First-principles data

A neutral Ta vacancy in TaNbW2 (space group P2/m) (32-atom cell) was studied in DFT (r2SCAN), where its DOS within ~0.4 eV of EF equals 0.684 states/eV per atom.
Within DFT-PBE, the GePt2Si (010) surface (space group Pmc2_1, orthorhombic) (17.9 Å film) (remark: doubtful: it includes the strain energy of another functional's geometry) is found to have a surface energy σ of 1.63 J/m^2.
Within HSE06@PBE, a tellurium substitutional on sulfur (site 5 of 5) in Hf3S5Se (space group P3m1, trigonal) (1 in 20) is found to have a calculated largest energy gap near the Fermi level of 1.242 eV and a calculated energy gap between occupied and unoccupied states of 1.242 eV. In the lab, undoped Hf3S5Se (alloy, P-3m1) shows a band gap of 1.73 eV (300 K, optical absorption edge).
GeO6Si2 (space group C222, orthorhombic) was studied in hybrid DFT (HSE06), where its calculated energy gap equals 6.55 eV.
A neutral silicon vacancy (site 2 of 2) in HfO8Si2Zr (space group I-4m2, tetragonal) (36-atom cell, from the pure elements) was studied in DFT-PBE, where its ΔEf equals 14.81 eV.
Within DFT (r2SCAN), hcp Cu is found to have a DOS within ~0.2 eV of EF of 0.311 states/eV per atom and a mean Fermi speed of 10.04 10⁵ m/s.
the LuO4Ta (001) surface (space group P2/c, monoclinic) (7.9 Å film) was studied in PBE+rVV10L, where its electron affinity χ equals 3.18 eV.
Within DFT-PBE, the Al6Co2RhRu3 (100) surface (space group P2/m, monoclinic) (18.6 Å film) (remark: doubtful: it includes the strain energy of another functional's geometry) is found to have a surface energy σ of 2.39 J/m^2.